Computed values

NbO3Rb (R3m, No. 160) / MN15 / computed smallest direct gap: 6.554 eV
PbHgSSe (P3m1) / GW (G₀W₀@HSE06) / computed smallest direct gap: 1.558 eV
AlAs7B6 (R3, No. 146) / HSE06 / computed smallest direct gap: 2.956 eV
MgPb2Se3 (Immm, No. 71), +3% biaxial strain in (001), no Poisson relaxation / HSE06 / computed smallest direct gap: 1.651 eV / hole mass (harmonic mean over directions): 0.225 m_e / energy relative to the unstrained cell: 17.11 meV/atom / mean in-plane stress, positive in tension: 3.260 GPa
C18H18Br2N2O2 (P-1, No. 2) / r²SCAN+D3(BJ)-ATM / computed smallest direct gap: 3.689 eV
C10H6Se2 (P-1, No. 2), under an applied pressure of 1 GPa / TPSSh / computed smallest direct gap: 2.956 eV
Pb2Ga2O5 (Immm) / evGW0@PBEsol / computed smallest direct gap: 3.700 eV
Ca6F6O2S (P-31m, No. 162) / HSE06+D3(BJ) / computed smallest direct gap: 6.043 eV / hole mass (harmonic mean over directions): 2.516 m_e / shear modulus (Hill average): 46.32 GPa / Young's modulus (Hill average): 118.3 GPa / elastic constant C11: 145.9 GPa / elastic constant C12: 64.15 GPa
PbCdSe2 (P3m1) / LDA / computed smallest direct gap: 0.970 eV
Al2N8Sc3Y3 (R3m, No. 160) / HISS / computed smallest direct gap: 2.431 eV / hole mass (harmonic mean over directions): 0.450 m_e
HgI2 (C2/m, No. 12), at the lattice parameters of CdI2 / optB88-vdW / computed smallest direct gap: 1.325 eV; vs measured: unstrained HgI2 (tetragonal, P42/nmc): band gap = 2.13 eV (298 K)
calcite-type BInO3 / HSE06@PBE / computed smallest direct gap: 5.121 eV
CdFO2Sb (P21/m, No. 11), uniaxial [010] strain of +2%, laterally clamped / MS-B86bl / computed smallest direct gap: 2.314 eV
Al7As2Sb5 (R3m, No. 160), ε_biax = +2% in the (0001) plane / TPSSh / computed smallest direct gap: 1.108 eV
Al3As2In3P4 (P3m1, No. 156), +3% biaxial strain in (0001), no Poisson relaxation / r2SCAN / computed smallest direct gap: 1.218 eV
CsF6KTe (P312, No. 149), under +1.2% shear between [0001] and [11-20] / r2SCAN / computed smallest direct gap: 4.550 eV
Mg2PSb3 (Cmc21, No. 36) / SCAN / computed smallest direct gap: 0.513 eV
α-GeS, under +5.4% shear between [010] and [001] / LDA (remark: doubtful: it relaxed to a cell whose proportions differ from the given one's by over 8%) / computed smallest direct gap: 0.881 eV; vs measured: unstrained GeS (Pnma): smallest direct gap = 1.7 eV (single crystal, 20 K, photoreflectance)
Pb3SSeSnTe2 (Pmm2, No. 25), ε_biax = +0.8% in the (001) plane / evGW0@r²SCAN (remark: doubtful: the k-points may have missed a band edge, or a crossing of bands) / computed smallest direct gap: 0.479 eV
CuGaP2Se6 (P-31c), on the lattice of AgGaP2Se6 / r²SCAN+D3(BJ) / computed smallest direct gap: 0.377 eV
Pb3Te2Br2 (C2/m), +1.5% biaxial strain in the (001) plane / r²SCAN0 / computed smallest direct gap: 2.416 eV / median energy of the optical transitions: 4.466 eV
C6H4S4 (P21/c, No. 14) / HSE06+D3(BJ) / computed smallest direct gap: 2.196 eV / hole mass (harmonic mean over directions): 1.984 m_e
BaF6Ni (R-3m, No. 166) / SCAN0 / computed smallest direct gap: 4.948 eV
OSe3Te (P1, No. 1), ε_biax = +3% in the (001) plane / HSE06 / computed smallest direct gap: 1.962 eV
Cl (Cmce, No. 64), under an applied pressure of 3 GPa / GW (G₀W₀@HSE06) / computed smallest direct gap: 6.137 eV
NbO4Tl (P2/c, No. 13) / DSH / computed smallest direct gap: 4.330 eV
ZrMo2O8 (C2/m), +0.8% uniaxial strain along [001] / RS-DDH / computed smallest direct gap: 4.978 eV
PbSSeZn (Cm, No. 8) / HSE06 / computed smallest direct gap: 1.871 eV
SeZn (P42/mnm, No. 136), ε_biax = +0.75% in the (100) plane / DD-RSH-CAM / computed smallest direct gap: 2.856 eV; vs measured: unstrained SeZn (F-43m): band gap = 2.7 eV (bulk)
B2PSb (I-42d), on the lattice of B2PAs / HSE06 / computed smallest direct gap: 1.512 eV / shear modulus (Hill average): 150.7 GPa / Young's modulus (Hill average): 371.6 GPa / elastic constant C11: 380.3 GPa / elastic constant C12: 158.2 GPa / elastic constant C13: 158.4 GPa
Ca3In2O6 (I4/mmm, No. 139), at the lattice parameters of Sr3In2O6 / AM05 / computed smallest direct gap: 1.716 eV
foordite Nb2O6Sn, -3.6% uniaxial strain parallel to [100] / HSE12 / computed smallest direct gap: 2.837 eV